monoclinic Li2InBS4 (Pc)
functional: r²SCAN
electron effective mass: 0.70 m_e

RbNaIn2F6 (Pc)
functional: r²SCAN+rVV10
volume: 16.0 Å³/atom

rhombohedral radium nickel boride (Ra2Ni9B6) (R-3c)
functional: r²SCAN
surface energy of the lowest termination of the easiest face: 0.59 J/m²

rhombohedral Ba3SrZr2Nb2O12 (R-3)
functional: r²SCAN
shear modulus: 41 GPa
Young's modulus: 109 GPa

Ba3Al2As4 (C2/c)
functional: r²SCAN+rVV10
magnetic moment: 0.00 μB/atom

tetragonal intermetallic V4Os (P4_2/mmc)
functional: r²SCAN
volume: 13.5 Å³/atom

Mo6Ni3GaN2 (C2)
functional: r²SCAN
formation energy: -0.29 eV/atom

ZrCu4Al (F-43m)
functional: r²SCAN
volume: 13.8 Å³/atom

TiAs (Fm-3m)
functional: r²SCAN
volume: 17.4 Å³/atom

ε-Cu3Sb (Pmmn)
functional: GGA-PBEsol
shear modulus: 26 GPa
Young's modulus: 74 GPa

Pb2RuO6 (P42/mnm)
functional: r²SCAN
shear modulus: 63 GPa
Young's modulus: 167 GPa

orthorhombic barium hafnium selenide (BaHfSe3) (Pnma), (001) slab
functional: r²SCAN+rVV10
surface energy: 0.67 J/m2

tetragonal yttrium nickel phosphide (YNi2P2) (I4/mmm)
functional: r²SCAN
volume: 13.9 Å³/atom

tetragonal Ac5Ni6Rh4B10C5 (I4/mmm), (118) slab, nonmagnetic calculation
functional: r²SCAN
surface energy: 1.29 J/m2

tetragonal Cu2BeGeSe4 (I-4)
functional: HSE
calculated least direct gap: 1.49 eV

ilmenite-type TiSnO3
functional: r²SCAN+rVV10
density: 4.69 g/cm³
energy above competing phases: 27 meV/atom
cohesive energy: 5.97 eV/atom

hexagonal GaTaW11Se6S18 (P6_3/mcm)
functional: r²SCAN+rVV10
bulk modulus: 43 GPa

cubic ordered Zr0.75Ti0.25C (Pm-3m)
functional: r²SCAN
shear modulus: 173 GPa
Young's modulus: 416 GPa

triclinic Y5Ge4Se14 (P1)
functional: r²SCAN+rVV10
shear modulus: 23 GPa
Young's modulus: 60 GPa

Li2SiTeO6 (R3)
functional: HSE
calculated band gap: 5.59 eV

trigonal vanadium gallium carbide (V2Ga2C) (P-3m1)
functional: r²SCAN
density: 6.56 g/cm³
cohesive energy: 4.87 eV/atom
states at Fermi level: 0.779 per eV per atom

triclinic Mn12Ge11O33(CO3) (P1)
functional: HSE
remark: the magnetic order is undecided
largest atomic moment: 4.25 μB
magnetisation: 0.00 T
lead of parallel spins over the best other order: -20.6 meV per magnetic atom

Sc6Os6Ga17 (Fm-3m)
functional: r²SCAN
density: 8.96 g/cm³
energy above competing phases: 23 meV/atom
cohesive energy: 4.67 eV/atom
states at Fermi level: 0.36 per eV per atom

monoclinic potassium gold hafnium oxide (K5Au3Hf4O12) (C2/m)
functional: r²SCAN
formation energy: -2.43 eV/atom

cubic Sr3AsBr3 (Pm-3m)
functional: r²SCAN
shear modulus: 21 GPa
Young's modulus: 52 GPa

ZnMoN2 (P63mc)
functional: r²SCAN
volume: 10.4 Å³/atom

orthorhombic strontium cobalt germanide (SrCoGe2) (Cmcm)
functional: r²SCAN
calculated band gap: 0.00 eV

Ta2O5 (P4/nmm)
functional: HSE
volume: 14.2 Å³/atom
experimental value: Ta2O5 (Pmmm): volume 12.73 Å³/atom (diffraction)

Zn7BeSe8 (F-43m)
functional: r²SCAN+rVV10
density: 5.24 g/cm³
energy above competing phases: 13 meV/atom
cohesive energy: 3.15 eV/atom

tetragonal cerium nickel oxide (Ce7Ni2O16) (I4_1/amd)
functional: r²SCAN+U
volume: 12.9 Å³/atom

monoclinic sodium copper sulfide (NaCuS2) (C2/m), (10-1) slab
functional: r²SCAN
work function: 5.51 eV

Mo5Os4Ir15 (C2/m), (001) surface
functional: RPBE
remark: on (001), nearest to Ir and Os
barrier to splitting gaseous N2 in RPBE: 2.16 eV
barrier to splitting adsorbed N2 in RPBE: 2.53 eV
transition-state energy for splitting N2 in RPBE: 2.16 eV